First-principles data

When Bi2SeS2 (R3m) (wavelength: 940, thickness: 800, diameter: 10, bias: 2.8, gap: HSE06, bands: hse06) is calculated with AMSET (on HSE06's bands), the μ$_{e}$ in the photodiode is 184.7 cm²/Vs and the hole mobility in the photodiode is 77.2 cm²/Vs.

We ran r2SCAN meta-GGA on Ir$_{4}$Cu$_{2}$B$_{3}$ (Amm2) and found that its atomic volume is 11 A^3/atom.

We ran r2SCAN meta-GGA on MgZn3O4 (Pmn21) and found that its magnetization M is 0.0 μ_B/atom.

When double perovskite LiLa$_{2}$SbO$_{6}$ is calculated with HSE06, of the electrons alone, at long wavelengths, the optical anisotropy Δn is 0.035 and the index of refraction (n) is 1.972.

We ran HSE06 hybrid DFT on antifluorite Mg$_{2}$Si and found that its formation energy is -0.2 eV per atom. In the lab, Mg2Si (Fm-3m) shows a formation enthalpy of -67 kJ/mol.

When HfAu(112) (P4/mmm) is calculated with r2SCAN meta-GGA, the workfunction is 4.0 eV.

When Ti4GeN3 (P63/mmc) is calculated with r2SCAN meta-GGA, the E$_{p}$,mid/E$_{p}$,max of the three principal plasma energies is 1, the solar absorption efficiency of a flat surface is 35 %, the daylight transmittance at a film thickness of 10 nm is 23 %, the −Re(ε)/Im(ε) at a wavelength of 633 nm is 0.573, the optical reflectance for 633 nm light is 70 % and the polarised reflectance contrast ΔR at 633 nm is 8 points.

When Sc$_{2}$CuAl$_{2}$ (C2/m) is calculated with r2SCAN meta-GGA, the magnetization M is 0.0 μ_B/atom.

We ran r2SCAN meta-GGA on a (10-1) slab of Ni2CuB (#12) (no spin) and found that its surface energy is 2.1 J m⁻².

We ran r2SCAN meta-GGA on Ti$_{4}$WN$_{4}$(310) (I4/m) and found that its workfunction is 3.0 eV.

When Li4Ni3Ti5O16 (Cm) is calculated with r²SCAN+U, with HSE06's ε∞, the ω$_{max}$(Γ) with LO–TO splitting is 807 1/cm.

When Ag$_{2}$CdGeSe$_{4}$ (Pna2$_{1}$) is calculated with HSE06 hybrid DFT, the calculated electronic band gap is 1.2 eV.

We ran r²SCAN+rVV10 on LiSr$_{3}$Al (Cmcm) and found that its calculated electronic band gap is 0.0 eV.

When AlGeTe$_{3}$ (P$\bar{3}$1m) is calculated with r2SCAN meta-GGA, the G is 13 GPa and the elastic modulus is 31 GPa.

We ran Boltzmann equation in the hybrid HSE06 on Ca2Sc2Pb2O (I4/mmm) (remark: without scattering by electrons; metallic, and in good metals electrons carry most of the heat; the lattice part leaves out scattering by electrons, so may be too high) and found that its max/min LTC anisotropy at 300 K (DFT-HSE06 + BTE) is 2.68, its smallest principal value of the HSE06 BTE lattice thermal conductivity tensor at 300 K is 1.88 W/m-K and its direction-averaged lattice thermal conductivity κ$_{lat}$ at 300 K from the HSE06 phonon BTE is 3.97 W/m-K.

When BaAs (P$\bar{6}$2m) is calculated with r2SCAN meta-GGA, the ρ is 4.84 g cm⁻³, the energy above the convex hull of competing phases is -11 meV per atom and the cohesive energy of the solid is 3.75 eV per atom.

We ran HSE06+D3 on BiSnO2Br (I4mm) and found that its atomic volume is 19 A^3/atom.

When Zr3S4 (Cmmm) is calculated with r²SCAN, from the optical spectrum, the plasma frequency ω$_{p}$ of the free electrons is 5.10 eV.

When Tl$_{3}$NbO$_{4}$ (Imm2) is calculated with r²SCANh, the calculated electronic band gap is 3.4 eV.

We ran r2SCAN meta-GGA on BaSrPb$_{2}$O$_{6}$ (Pmc2$_{1}$) and found that its ρ is 7.97 g cm⁻³, its energy above the convex hull of competing phases is 9 meV per atom and its cohesive energy of the solid is 4.57 eV per atom.

We ran r2SCAN meta-GGA on Sm$_{3}$ZnO (Cmcm) and found that its phonon-limited resistivity at 300 K along the most conductive direction (r2SCAN, with any spin-orbit correction) is 84.65 uOhm cm.

When γ-GaSe is calculated with HSE06+D3, the electronic part of the relative permittivity (ε$_{el}$) is 6.93, the frequency of the softest optical mode at the Brillouin-zone center is 59 1/cm and the ω$_{max}$(Γ) with LO–TO splitting is 318 1/cm. Experimentally, GaSe (phase not stated) has an electronic permittivity of 7 (single crystal, optical dielectric constant).

We ran DD-RSH-CAM with spin-orbit coupling on PbC$_{4}$O$_{4}$ (I4/mcm) and found that its calculated electronic band gap is 3.5 eV.

When antiperovskite La$_{3}$InO(111) (Pm$\bar{3}$m) is calculated with r²SCAN+rVV10, the workfunction is 3.3 eV.